hexagonal Ta2RuN3 [No. 174] | DFT (LDA) | mean atomic volume 10.8 Å3/atom
β1-Cu3Al [Fm-3m] | DFT-PBE | mean atomic volume 12.7 Å3/atom
NiHI [P63/mmc] | DFT (LDA) | mean atomic volume 16.5 Å3/atom
trigonal MgZn5O6 [No. 156], +1% biaxial strain in the (0001) plane | PET-OMat-S+D3(BJ) (machine-learned potential) | mean atomic volume 12.2 Å3/atom
ferrite (iron) | DFT-PBE | mean atomic volume 11.3 Å3/atom [experiment: volume = 11.73 Å³/atom (diffraction)]
trigonal ordered GaP0.25As0.75 [No. 156] | PET-OMat-S (machine-learned potential) | mean atomic volume 23.0 Å3/atom
Al5NP4 [Imm2], +0.8% uniaxial strain along [010] | PET-OMAD-S (machine-learned potential) | mean atomic volume 18.0 Å3/atom
tetragonal Ti2Ta2Ru5Ni [No. 99], -2.4% uniaxial strain along [100] | DFT-PBEsol | mean atomic volume 14.2 Å3/atom
trigonal ordered Hg0.5Zn0.5S [No. 156], -3% uniaxial strain along [11-20] | Stillinger-Weber (force field) | mean atomic volume 22.1 Å3/atom
PbTiO2Te [P4mm] | RPBE | mean atomic volume 20.5 Å3/atom
CsLiCu2Cl6 [I-4m2], at 1.5 GPa | PET-OMat-S (machine-learned potential) | mean atomic volume 23.3 Å3/atom
tetragonal ThRu2Ge2 [No. 139], +1.6% uniaxial strain along [110] | DFT-r2SCAN | mean atomic volume 18.4 Å3/atom
orthorhombic MnFe2Ni9 [No. 65] | DFT-PBEsol | mean atomic volume 10.7 Å3/atom
orthorhombic Al2Ni [No. 71] | MACE-MPA-0 (machine-learned potential) (remark: doubtful) | mean atomic volume 13.3 Å3/atom
tetragonal manganese dioxide [No. 102], +2% biaxial strain in the (001) plane | DFT-PBE | mean atomic volume 9.7 Å3/atom [experiment: unstrained MnO2 (P42/mnm): volume = 9.25 Å³/atom (diffraction)]
LaYAl2O6 [R32], +1.2% uniaxial strain along [11-20] | DFT-PBEsol | mean atomic volume 10.5 Å3/atom
Ca3IrNiO7 [I4mm] | PBE+U | mean atomic volume 12.5 Å3/atom
rhombohedral SrHgF3 [No. 161] | DFT-PBEsol | mean atomic volume 18.8 Å3/atom
trigonal In6P3As2Sb [No. 156], -1% biaxial strain in the (0001) plane | MACE-MPA-0+D3(BJ) (machine-learned potential) | mean atomic volume 27.8 Å3/atom
Pd [I4/mmm] | DFT-PBEsol | mean atomic volume 14.7 Å3/atom [experiment: Pd (Fm-3m): volume = 14.71 Å³/atom (diffraction)]
orthorhombic ordered PbZr0.5Ti0.5O3 [No. 25], +0.75% uniaxial strain along [100] | SevenNet-0 (machine-learned potential) | mean atomic volume 14.5 Å3/atom
tetragonal silver indium selenide [No. 140] | DFT-r2SCAN | mean atomic volume 23.8 Å3/atom [experiment: AgInSe2 (I-42d): volume = 27.27 Å³/atom (diffraction)]
orthorhombic W2Ti [No. 69] | DFT-PBE | mean atomic volume 16.2 Å3/atom
monoclinic CuGaW2O8 [No. 3], -1.5% biaxial strain in the (001) plane | MACE-MPA-0 (machine-learned potential) | mean atomic volume 11.2 Å3/atom